Calculated properties

We ran MACE-MPA-0 (machine-learned potential) on Ni1 O3 Sb1 (#146) (remark: without LO-TO splitting) and found that its highest zone-center phonon is 602 cm⁻¹. We ran LDA on Ge3Si3N8 (Pm) (+1.6% biaxial strain in the (010) plane) and found that its electron effective mass is 0.42 electron masses. When N5 Sc3 Y2 (#139) is calculated with PET-MAD-S 1.6 (machine-learned potential) (remark: without LO-TO splitting), the highest zone-center phonon is 638 cm⁻¹. When tungsten trisulfide (#191) is calculated with PET-OMAD-S (machine-learned potential), the shear modulus (Hill average) is 38.18 GPa, the Young's modulus (Hill average) is 98.11 GPa, the elastic constant C11 is 151.4 GPa, the elastic constant C12 is 37.54 GPa, the elastic constant C13 is 25.33 GPa and the elastic constant C33 is 209.4 GPa. When Ta3NbCN3 (Cm) (at 12 GPa) is calculated with r2SCAN, the longest distance from N to its first shell of neighbours is 2.084 Å and the change in volume is -4.467 %. When hcp platinum (#194) is calculated with PBEsol+SOC, the density of states within about 0.2 eV of the Fermi level is 1.569 states/eV per atom and the mean Fermi velocity is 3.622 10⁵ m/s. When Hg4GaVO8 (F222) (+5.4% shear strain between [001] and [010]) is calculated with PET-OMAD-S+D3(BJ) (machine-learned potential), the energy relative to the unstrained cell is 0.589 meV/atom and the shear stress is 0.270 GPa. We ran PET-OMat-S (machine-learned potential) on As4 Ba3 Cd2 (#12) and found that its formation energy is -0.84 eV per atom. When Cd1 Pb1 S1 Te1 (#25) is calculated with PBEsol (remark: without LO-TO splitting), the highest zone-center phonon is 123 cm⁻¹. When Al1 Ga2 N6 Sc3 (#8) (under 12 GPa pressure) is calculated with r2SCAN, the volume is 11.5 Å³ per atom. When Pt1 Ru1 (#187) (under 4 GPa pressure) is calculated with r2SCAN, the density of states within about 0.2 eV of the Fermi level is 1.315 states/eV per atom and the mean Fermi velocity is 3.715 10⁵ m/s. When Ga2 In1 N3 (#186) is calculated with GFN1-xTB (tight binding), the volume is 14.3 Å³ per atom. We ran PBEsol on Ba1 Cu1 Fe1 O5 Y1 (#99) and found that its lattice constant a is 3.856 Å, its lattice constant c is 7.543 Å, its density is 6.303 g/cm³ and its mean distance to the nearest neighbour is 2.059 Å. Experiment gives it a = 3.893 Å (oxygen-deficient perovskite, tetragonal, neutron powder diffraction). When ordered Ge₀.₁Si₀.₉ (#8) (under 6 GPa pressure) is calculated with HSE06@PBE, the theoretical band gap is 1.01 eV. We ran BLYP+U on cubic molybdenum trioxide and found that its theoretical smallest direct gap is 1.269 eV. In the lab, MoO3 (orthorhombic alpha-MoO3, Pnma) shows a smallest direct gap of 3.2 eV (nanostructure, diffuse reflectance spectroscopy). When ordered W₀.₅Mo₀.₅O₃ (#11) is calculated with PBE, the formation energy is -2.06 eV per atom. When As3 Ga7 P4 (#146) (+0.5% (0001) biaxial strain) is calculated with PBEsol, the volume is 21.3 Å³ per atom. When LiCrTe2 (P-3m1) is calculated with AM05, the magnetic moment is 0.75 μB per atom. When Ge2TeS (P4/mmm) is calculated with r2SCAN, the volume is 23.4 Å³ per atom. When Ir3Co (Cmmm) (+1.5% biaxial strain in the (001) plane) is calculated with PBEsol, the density of states within about 0.4 eV of the Fermi level is 1.225 states/eV per atom, the largest spin moment on one atom is 1.433 μB, the energy relative to the unstrained cell is 12.72 meV/atom and the mean in-plane stress, positive in tension is 9.945 GPa. We ran PBEsol+D3(BJ) on ordered In₀.₂₅Ga₀.₇₅Se₀.₇₅S₀.₂₅ (#156) (under 1.5 GPa pressure) and found that its volume is 22.6 Å³ per atom. We ran PBE on Ga5 N6 Y1 (#12) and found that its theoretical smallest direct gap is 1.150 eV. We ran MACE-MPA-0 (machine-learned potential) on Hf2 N4 Ti1 V1 (#10) and found that its formation energy is -1.59 eV per atom. We ran LDA on YAlN2 (P4/mmm) and found that its hole mass (harmonic mean over directions) is 0.230 m_e.